As measured, CoBr2 (P-3m1) has a band gap of 3.0 eV (film, 1 layer, scanning tunnelling spectroscopy). Calculations on CdI2-type CoBr2 (geometry from r2SCAN+U with rVV10 dispersion) with r²SCANh yield a calculated smallest direct band-gap energy Eg,dir of 3.00 eV.
In the lab, LiGaSe2 (Pna21) shows a band gap of 3.34 eV (single crystal, 298 K). With QSGW, we obtain for β-NaFeO2-type LiGaSe2 (structure from r2SCAN relaxation) a calculated smallest direct band-gap energy Eg,dir of 4.33 eV.
With optB86b-vdW, we obtain for GdCd4O(BO3)3 in Cm a calculated smallest direct band-gap energy Eg,dir of 2.19 eV.
Measurements on Sr3Cu2Sc2O5S2 (I4/mmm) find a band gap of 3.1 eV. Calculations on Sr3Cu2Sc2O5S2 in I4/mmm (structure from r2SCAN relaxation) with DD-r²SCANH with spin-orbit coupling yield a calculated smallest direct band-gap energy Eg,dir of 3.74 eV.
With DFT (LDA), we obtain for rhombohedral CsGeBr3 in R3m a calculated smallest direct band-gap energy Eg,dir of 0.13 eV.
As measured, ZnAs2 (P21/c) has a band gap of 1.05 eV (monoclinic, exciton optical spectroscopy). With DD-RSH-CAM with spin-orbit coupling, we obtain for ZnAs2 in P21/c (structure from r2SCAN relaxation) a calculated smallest direct band-gap energy Eg,dir of 0.91 eV.
With r²SCANh, we obtain for Sr2Co2O5 in Ima2 a calculated smallest direct band-gap energy Eg,dir of 2.04 eV.
Experiment gives MgBr2 (P-3m1) a band gap of 8.2 eV. Calculations on MgBr2 in P-3m1 with r²SCAN+rVV10 yield a calculated smallest direct band-gap energy Eg,dir of 5.12 eV.